Calculated properties

We ran LDA on BeO (F-43m) ((110) in-plane biaxial strain of +2%) and found that its calculated minimum direct energy gap is 7.088 eV. Measurements on unstrained BeO (wurtzite, P63mc) find a band gap of 10.6 eV. When BeZnSe2 (P-4m2) is calculated with PBEsol+D3, the calculated minimum direct energy gap is 2.278 eV. When cubic CsCaCl3 is calculated with PBEsol, the calculated minimum direct energy gap is 5.559 eV. We ran HSE06 on CaMgGe (F-43m) and found that its calculated minimum direct energy gap is 1.734 eV. We ran AM05 on KRbCdZn2Se4 (Cm) (cell parameters taken from KRbMgZn2Se4) and found that its calculated minimum direct energy gap is 1.397 eV. We ran r²SCAN+D3(BJ) on β-GaSe and found that its calculated minimum direct energy gap is 1.430 eV. Experiment gives it a smallest direct gap of 1.97 eV (powder, diffuse reflectance). When In2O3 (C2/m) is calculated with HSE06, the calculated minimum direct energy gap is 2.245 eV. When In2O3 (Ia-3) is measured, the band gap is 2.6 eV. When LiCd2AlO4 (I-42m) is calculated with AM05, the calculated minimum direct energy gap is 1.503 eV. When GePtO4 (I41md) is calculated with HSE06, the calculated minimum direct energy gap is 2.819 eV. We ran PBEsol on KLiCdSe2 (I-4m2) (cell parameters taken from KLiMgSe2) and found that its calculated minimum direct energy gap is 1.363 eV. We ran HSE06 on GaAl2Sb3 (I-4m2) (at 1 GPa) and found that its calculated minimum direct energy gap is 1.443 eV. We ran HSE06 on ordered Ga0.5Al0.5N (Pmc21) ((001) in-plane biaxial strain of -3%, no out-of-plane cell relaxation) and found that its calculated minimum direct energy gap is 4.811 eV, its ΔE vs. the undeformed cell is 34.63 meV atom⁻¹ and its mean in-plane normal stress in the tension-positive convention is -17.91 GPa. When ordered Ga0.25Al0.75Sb (P-4m2) is calculated with HSE06@PBE, the calculated minimum direct energy gap is 1.494 eV. We ran SCAN0 on AgLi2LaP2 (P-3m1) (cell parameters taken from NaLi2LaP2) and found that its calculated minimum direct energy gap is 1.851 eV. When B2NP (P-4m2) ((110) in-plane biaxial strain of +1.5%) is calculated with r2SCAN, the calculated minimum direct energy gap is 1.559 eV. When ordered In0.75Al0.25P0.75Sb0.25 (Pmm2) ((100) in-plane biaxial strain of +3%) is calculated with HSE06, the calculated minimum direct energy gap is 0.725 eV, the ΔE vs. the undeformed cell is 19.05 meV atom⁻¹ and the mean in-plane normal stress in the tension-positive convention is 3.741 GPa. When Li3NbO4 (I4/mmm) (+0.75% biaxial strain in the (110) plane) is calculated with LDA, the calculated minimum direct energy gap is 1.121 eV. We ran sX-LDA on GeSbF5 (C2/c) and found that its calculated minimum direct energy gap is 3.291 eV. When CsKLuInCl6 (R3) (cell parameters taken from CsKScInCl6) is calculated with PBEsol, the calculated minimum direct energy gap is 3.192 eV. When In2BP3 (I-4m2) (-0.5% biaxial strain in the (001) plane) is calculated with HSE06, the calculated minimum direct energy gap is 1.107 eV. When PdSiS3 (C2/m) (under uniaxial strain of -0.75% in the [010] direction) is calculated with Hartree-Fock, the calculated minimum direct energy gap is 9.950 eV. We ran DD-RSH-CAM on NaAgF2 (P21/m) (under uniaxial strain of +2% in the [100] direction) and found that its calculated minimum direct energy gap is 6.152 eV. We ran HSE06 on BaIn2O4 (Fd-3m) (under 6 GPa) and found that its calculated minimum direct energy gap is 3.500 eV. Experiment gives BaIn2O4 (monoclinic, P21/c) at ambient pressure a band gap of 2.8 eV (powder, diffuse reflectance). We ran HSE06 on RbBa2TaO5 (Immm) and found that its calculated minimum direct energy gap is 4.842 eV.